Computed values

| compound | space group | case | functional | result | lab value |
|---|---|---|---|---|---|
| blue gold (AuIn<sub>2</sub>) | - | +1.6% strain applied along the [111] axis | AM05 | calculated E<sub>g</sub> 0.0 eV | unstrained AuIn2 (Fm-3m): band gap 0 eV (a metal, no gap) |
| antifluorite Li<sub>2</sub>O | - | +1.5% strain applied along the [001] axis | r2SCAN+D4 | total (electronic + ionic) dielectric constant 7 | unstrained Li2O (Fm-3m): static permittivity 8.1 (single crystal, 298 K) |
| CaTiNbIr<sub>2</sub> | I-4m2 | - | r2SCAN-L | average volume per atom 20 Å^3/atom | - |
| Nb<sub>2</sub>MoCo | P4/mmm | +3.6% strain applied along the [001] axis | hybrid DFT (HSE06) | average volume per atom 16 Å^3/atom | - |